1. Mg₃GaAlN₄ (Cc): GW (G₀W₀@r2SCAN) computed widest gap near the Fermi level 3.599 eV, computed gap between filled and empty levels 3.599 eV
2. La5LuO9 (P3m1), neutral O vacancy (site 1 of 9), 45-atom cell: HSE06 computed widest gap near the Fermi level 3.659 eV, computed gap between filled and empty levels 1.444 eV
3. ScAuSnS₂Se (Cmcm), point defect Ag_Au, 1 of 6 replaced: revM06 (remark: doubtful: the cells may differ in a second way, such as a distortion that only some of them made, so their differences needn't come from the stated change) computed widest gap near the Fermi level 2.812 eV, computed gap between filled and empty levels 2.812 eV
4. MgIn₂HfO₆ (R3): r2SCAN computed widest gap near the Fermi level 3.240 eV, computed gap between filled and empty levels 3.240 eV
5. AlNbO4 (I41md), Cd substituting for Al, 1 in 6: r2SCAN0 (remark: doubtful: the cell isn't fully relaxed) computed widest gap near the Fermi level 3.558 eV, computed gap between filled and empty levels 3.558 eV, net spin moment of the cell 1 μB, largest spin moment on one atom 0.854 μB
6. magnesium orthovanadate (Cmce), point defect As_O (site 1 of 3), 1 of 16 replaced: HSE06 computed widest gap near the Fermi level 1.005 eV, computed gap between filled and empty levels 0.987 eV, net spin moment of the cell 1 μB, largest spin moment on one atom 0.397 μB [experimental value: undoped Mg3V2O8 (Cmce): optical gap = 3.85 eV (fundamental absorption boundary, optical absorption)]
7. InGaAl₂P₄ (Amm2), neutral point defect V_Al, 32-atom host supercell: PBEsol (remark: doubtful) computed widest gap near the Fermi level 0.663 eV
8. KThCuS₃ (Cmcm), neutral point defect V_Cu, 36-atom host supercell: DSH (remark: doubtful: a hybrid seldom loses a moment, so this one has probably kept a false state from its start) computed widest gap near the Fermi level 3.374 eV, computed gap between filled and empty levels 0.000 eV, net spin moment of the cell 0.000 μB, largest spin moment on one atom 0.001 μB [experimental value: undoped KThCuS3 (Cmcm): band gap = 2.95 eV (optical measurement)]
9. TiGeO₄ (Cm), neutral point defect Tiᵢ, 36-atom host supercell: r2SCAN computed widest gap near the Fermi level 1.819 eV, computed gap between filled and empty levels 0.355 eV
10. In₂PAs (Cc), neutral point defect V_In (site 2 of 4), 32-atom host supercell: HSE06 computed widest gap near the Fermi level 0.786 eV, computed gap between filled and empty levels 0.000 eV
11. SrTaNO2 (Pm): DD-RSH-CAM computed widest gap near the Fermi level 2.337 eV, computed gap between filled and empty levels 2.337 eV [experimental value: SrTaNO2 (I4/mcm): band gap = 2.1 eV]
12. Ba₃NiO₄ (R-3c), point defect Lu_Ba, 1 of 12 replaced: N12 computed widest gap near the Fermi level 0.582 eV, computed gap between filled and empty levels 0.040 eV
13. MgZrN2 (Pnma), Li substituting for Mg, 1 in 8: HSE06 computed widest gap near the Fermi level 2.502 eV, computed gap between filled and empty levels 0.000 eV
14. KFeTi2O6 (C2/c), S substituting for O (site 3 of 3), 1 in 24: HSE06 (remark: not the ground state) computed widest gap near the Fermi level 3.123 eV, computed gap between filled and empty levels 3.123 eV, net spin moment of the cell 20 μB, largest spin moment on one atom 3.956 μB
15. SnSi5Ge6 (P2): PBE0 computed widest gap near the Fermi level 1.538 eV, computed gap between filled and empty levels 1.538 eV
16. SiGe (P1): HSE06 computed widest gap near the Fermi level 1.068 eV, computed gap between filled and empty levels 1.068 eV [experimental value: Si0.5Ge0.5 (alloy, amorphous): optical gap = 1.43 eV (film, hydrogenated a-Si,Ge:H, about 50 at.% Ge, magnetron sputtered, Tauc plot)]
17. Mg2OS (Pmmn): AM05 computed widest gap near the Fermi level 3.225 eV, computed gap between filled and empty levels 3.225 eV
18. zinc orthotitanate (Fd-3m), point defect Li_Zn, 1 of 8 replaced: HSE06 (remark: doubtful: the moment doesn't fit the electron count, so bands are partly filled on this k-mesh) computed widest gap near the Fermi level 4.850 eV, computed gap between filled and empty levels 0.000 eV, net spin moment of the cell 0.502 μB, largest spin moment on one atom 0.078 μB [experimental value: undoped Zn2TiO4 (cubic inverse spinel, Fd-3m): optical gap = 3.44 eV (direct Tauc plot, phase assigned within multiphase powder, diffuse reflectance Tauc plot)]
19. Hf₄S₃Se₅ (Pm), point defect P_Se (site 2 of 5), 1 of 10 replaced: r2SCAN (remark: doubtful) computed widest gap near the Fermi level 0.497 eV
20. MgZn₂Te₃ (Cmc2₁), neutral point defect V_Zn (site 1 of 2), 24-atom host supercell: RS-DDH (remark: doubtful: a hybrid seldom loses a moment, so this one has probably kept a false state from its start) computed widest gap near the Fermi level 1.946 eV, computed gap between filled and empty levels 0.000 eV, net spin moment of the cell 0.000 μB, largest spin moment on one atom 0.020 μB
21. KLa2TaO6 (R3): TPSSh computed widest gap near the Fermi level 4.695 eV, computed gap between filled and empty levels 4.695 eV
22. Ga₃AlP₂As₂ (Pm), point defect Si_Ga (site 3 of 3), 8.33% Si doping: PBEsol computed widest gap near the Fermi level 1.154 eV, computed gap between filled and empty levels 0.000 eV
23. barium disilicide (Pnma): SCAN+rVV10 computed widest gap near the Fermi level 0.893 eV, computed gap between filled and empty levels 0.893 eV [experimental value: band gap = 1.3 eV (orthorhombic, BaSi2 type, 300 K, indirect; one of two listed values)]
24. MgGeP₂O₈ (C2/m), neutral point defect Hᵢ, 48-atom host supercell: r2SCAN+D3(BJ) (remark: doubtful: the moment doesn't fit the electron count, so bands are partly filled on this k-mesh) computed widest gap near the Fermi level 3.781 eV, computed gap between filled and empty levels 0.000 eV
25. Ga₂S₂Te (I4₁md), point defect As_Ga, 1 of 12 replaced: HSE06 computed widest gap near the Fermi level 2.367 eV, computed gap between filled and empty levels 2.367 eV
26. AuAlClBr₃, point defect S_Br (site 2 of 3) in a sheet, 1 of 18 replaced: HSEsol computed widest gap near the Fermi level 2.708 eV, computed gap between filled and empty levels 1.598 eV, net spin moment of the cell 1 μB, largest spin moment on one atom 0.401 μB
27. Y₄Al₄O₁₁ (Pm), neutral point defect Alᵢ, 38-atom host supercell: DD-RSH-CAM (remark: doubtful) computed widest gap near the Fermi level 1.719 eV
28. In7AlPAs7 (Pmm2): HSE06 computed widest gap near the Fermi level 0.742 eV, computed gap between filled and empty levels 0.742 eV
29. Y₂TaNbO₈ (Cm), point defect Mo_Ta, 1 of 4 replaced: DSH (remark: doubtful) computed widest gap near the Fermi level 3.808 eV
30. WSTe (Cm), neutral point defect V_S (site 3 of 4), 24-atom host supercell: rVV10 computed widest gap near the Fermi level 0.280 eV, computed gap between filled and empty levels 0.280 eV
31. Fr₂PdH₆ (Fm-3m), neutral point defect V_H, 36-atom host supercell: r2SCAN+D3(BJ) (remark: doubtful) computed widest gap near the Fermi level 1.647 eV
32. M'-type lutetium tantalate, point defect Ce_Lu, 1 of 4 replaced: HISS (remark: doubtful) computed widest gap near the Fermi level 3.837 eV